When Tl3ScSi2Te6 (space group P-31c) (temperature: 600, bands: hse06, carriers: electrons, doping: 19) is calculated with strained cells' levels (r²SCAN, without spin-orbit coupling), the electrons' deformation potential is 0.7 eV.
We ran DFT-PBEsol on Al4LiNi2 (space group R-3m) and found that its net magnetic moment is 0.00 μB per atom.
We ran DFT-r2SCAN on the (010) facet of Ge6Y5 (space group Cmmm) and found that its work function is 2.86 eV.
We ran DFT-r2SCAN on Ba10Ge7O3 (space group P-6m2) and found that its density is 5.19 g/cm³, its energy above competing phases is 41 meV/atom, its cohesive energy is 4.09 eV/atom and its states at Fermi level is 0.27 per eV per atom.
When As2P4Si4W (space group P-6m2) is calculated with rev-vdW-DF2, the theoretical band gap is 0.24 eV.
We ran DFT-r2SCAN on La4PdTe4 (space group P-43m) (spin polarization neglected) and found that its volume is 32.1 Å³ per atom.
We ran DFT-r2SCAN on LaMgN4NbZn (space group P1) and found that its theoretical Kane energy of the transition across the least direct gap is 0.07 eV.
We ran DFT-r2SCAN on C4Cs3KPd2 (space group Cm) and found that its volume is 28.2 Å³ per atom.
When O7P2Ti (space group Pc) is calculated with r²SCAN+rVV10, the bulk modulus is 60 GPa. Experimentally, O7P2Ti (Pa-3) has a bulk modulus of 42 GPa (high-pressure synchrotron X-ray powder diffraction).
We ran strained cells' stresses (r²SCAN) on SnGeTe2 (space group R3m) (temperature: 600, bands: hse06, carriers: holes, doping: 19) and found that its longitudinal modulus, as AMSET was given it is 57 GPa.
We ran r²SCAN+rVV10 on GaAlGeSiAs2 (space group P63mc) and found that its formation energy is -0.31 eV per atom.
When Ga5KP6Sn (space group P3m1) is calculated with DFT-HSE06, the volume is 22.6 Å³ per atom.
We ran DFT-r2SCAN on the (0001) surface of CsHg2AlTe4 (space group P3121) and found that its surface energy is 0.14 J/m².
We ran r²SCAN+rVV10 on Cu3In (space group P6_3/mmc) and found that its volume is 13.6 Å³ per atom.
When Ba4SrSn5O15 (space group P4/mmm) is calculated with r²SCAN+rVV10, the theoretical Kane energy of the transition across the least direct gap is 5.95 eV.
When O5RuSr3 (space group P4/mbm) is calculated with DFT-r2SCAN, the density is 5.60 g/cm³, the energy above competing phases is 13 meV/atom, the cohesive energy is 5.36 eV/atom and the states at Fermi level is 0.13 per eV per atom.
We ran r²SCAN+rVV10 on BaBiO3 (space group Pm-3m) and found that its formation energy is -2.04 eV per atom.
We ran Boltzmann equation in r²SCAN+U on Ba6Ni5O15 (space group R32) (temperature: 300) and found that its mean width of the phonons, as a share of their frequency, in r2SCAN+U at 300 K is 6.4 % and its share of the lattice thermal conductivity that is tunnelling between modes at 300 K by the Boltzmann equation in r2SCAN+U is 23.10 %.
When Al4As2S3 (space group Cc) is calculated with r²SCAN+rVV10, the theoretical least direct gap is 2.90 eV.
We ran r²SCAN+rVV10 on the (001) surface of In2ZrSe3 (space group P21/m) and found that its surface energy is 0.27 J/m².
We ran r²SCAN+rVV10 on the (100) facet of AlBi2Cs3 (space group Pbca) and found that its surface energy is 0.18 J/m².
When InGeSiAs (space group Pmn21) is calculated with DFT-r2SCAN, the electronic permittivity is 13.26.
When CuFeSe2 (space group P-42m) is calculated with DFT-r2SCAN, the free path beyond which half of the heat is carried at 300 K by the Boltzmann equation in r2SCAN is 155.4 nm and the share of the heat-carrying phonons' scattering that is by four-phonon collisions in r2SCAN at 300 K is 14 %.
We ran r²SCAN+U on CuO (space group P4_2/m) and found that its largest atomic moment is 0.66 μB, its magnetisation is 0.00 T and its lead of parallel spins over the best other order is -34 meV per magnetic atom. Experimentally, CuO (C2/c) has an ordered moment of 0.65 μB (for Cu).